We ran PBEsol on MnAl5 [P-62m, #189] ((0001)-plane biaxial strain: +1.5%, cell clamped out of plane) (remark: without LO-TO splitting) and found that its highest zone-center phonon frequency is 405 cm-1.
When Co3NiMn4 [Im-3m, #229] is calculated with r²SCAN (remark: without LO-TO splitting), the highest zone-center phonon frequency is 315 cm-1.
We ran PBEsol on CaAg3Ga2 [Cmmm] (-2% biaxial strain in the (001) plane) (remark: without LO-TO splitting) and found that its highest zone-center phonon frequency is 253 cm-1.
When HfO2 [Pmn2_1, #31] is calculated with r²SCAN (remark: without LO-TO splitting), the highest zone-center phonon frequency is 691 cm-1. As measured, HfO2 (P21/c) has a highest zone-centre phonon of 773 cm⁻¹ (Raman scattering).
We ran PBEsol on Cs2ScAlTe4 [C2, #5] (remark: without LO-TO splitting) and found that its highest zone-center phonon frequency is 335 cm-1.
We ran r²SCAN on Pb2SSe [I41/amd] (at 1 GPa) (remark: without LO-TO splitting) and found that its highest zone-center phonon frequency is 180 cm-1.
We ran SevenNet-l3i5 (machine-learned potential) on LaNaOTe [P4/nmm, #129] (at the lattice parameters of LaNaOSe) (remark: without LO-TO splitting) and found that its highest zone-center phonon frequency is 462 cm-1.
When TaNi2P2 [P-3m1] is calculated with PBEsol (remark: without LO-TO splitting), the highest zone-center phonon frequency is 420 cm-1.
When ZrTe2 [R-3m, #166] (ε_[11-20] = -1.2%, uniaxial) is calculated with HSE06+D3(BJ) (remark: without LO-TO splitting), the highest zone-center phonon frequency is 236 cm-1.
When LiBa2AgP2 [P-6m2, #187] is calculated with PET-MAD-S 1.6 (machine-learned potential) (remark: without LO-TO splitting), the highest zone-center phonon frequency is 355 cm-1.
We ran PET-OMat-S (machine-learned potential) on SnGeSe4 [C2] (-3% uniaxial strain along [100]) (remark: without LO-TO splitting) and found that its highest zone-center phonon frequency is 270 cm-1.
When WMoCoAl [F-43m] is calculated with HSE06 (remark: without LO-TO splitting), the highest zone-center phonon frequency is 331 cm-1.
We ran HSE06 on Cd3Mg2STe4 [R3m, #160] (remark: without LO-TO splitting) and found that its highest zone-center phonon frequency is 359 cm-1.
We ran LDA on α′-Ag3In [Pm-3m, #221] (remark: without LO-TO splitting) and found that its highest zone-center phonon frequency is 165 cm-1.
When Zn2Sb [P6_3/mmc, #194] is calculated with PBEsol (remark: without LO-TO splitting), the highest zone-center phonon frequency is 167 cm-1.
When Ca6PtO8 [Fm-3m] is calculated with PBEsol (remark: without LO-TO splitting), the highest zone-center phonon frequency is 521 cm-1.
When Ba2GaNbO6 [Fm-3m] (+3% biaxial strain in the (111) plane) is calculated with PBEsol (remark: without LO-TO splitting), the highest zone-center phonon frequency is 719 cm-1.
When Ni2AlSi2 [P-3m1, #164] is calculated with MACE-MPA-0 (machine-learned potential) (remark: without LO-TO splitting), the highest zone-center phonon frequency is 386 cm-1.
We ran PBEsol on Sc2AgGa3 [P3m1] (remark: without LO-TO splitting) and found that its highest zone-center phonon frequency is 240 cm-1.
We ran PBEsol on YSc2Ga3N6 [P-3m1, #164] (remark: without LO-TO splitting) and found that its highest zone-center phonon frequency is 655 cm-1.
We ran PBEsol on Zr3AuGa5 [P-62m, #189] (remark: without LO-TO splitting) and found that its highest zone-center phonon frequency is 223 cm-1.
We ran HSE06 on AgCu2Al3 [P-3m1, #164] (remark: without LO-TO splitting) and found that its highest zone-center phonon frequency is 298 cm-1.
We ran PBEsol on CaF2 [Fm-3m] (remark: without LO-TO splitting) and found that its highest zone-center phonon frequency is 320 cm-1. Measurements on CaF2 (Fm-3m) find a highest zone-centre phonon of 323 cm⁻¹ (fluorite, single crystal, 300 K, Raman spectroscopy).
We ran B3LYP+SOC on Na2CaSnCl6 [R3, #146] (remark: without LO-TO splitting) and found that its highest zone-center phonon frequency is 223 cm-1.
We ran SevenNet-0 (machine-learned potential) on BaCaHgSb2 [Cmc21] (remark: without LO-TO splitting) and found that its highest zone-center phonon frequency is 148 cm-1.
We ran PBEsol on Ba4SeTe3 [Pmmm, #47] ((001)-plane biaxial strain: -2.4%, cell clamped out of plane) (remark: without LO-TO splitting) and found that its highest zone-center phonon frequency is 131 cm-1.
We ran PET-MAD-S 1.6 (machine-learned potential) on Mg4HgS5 [R3m, #160] (remark: without LO-TO splitting) and found that its highest zone-center phonon frequency is 406 cm-1.
When InAl3AsSb3 [Cm, #8] is calculated with HSE06 (remark: without LO-TO splitting), the highest zone-center phonon frequency is 349 cm-1.
When MgMoCu2 [P4/mmm, #123] is calculated with r²SCAN (remark: without LO-TO splitting), the highest zone-center phonon frequency is 270 cm-1.
When Ta2CrCo [Fm-3m, #225] is calculated with MACE-MPA-0 (machine-learned potential) (remark: without LO-TO splitting), the highest zone-center phonon frequency is 243 cm-1.
We ran PBEsol on open-framework Si (Si24) ((010) in-plane biaxial strain of +1%) (remark: without LO-TO splitting) and found that its highest zone-center phonon frequency is 519 cm-1. In the lab, unstrained Si (diamond cubic, Fd-3m) shows a highest zone-centre phonon of 520 cm⁻¹ (single crystal, micro-Raman).
When Hf2Ti2C [P-3m1] is calculated with PBEsol (remark: without LO-TO splitting), the highest zone-center phonon frequency is 595 cm-1.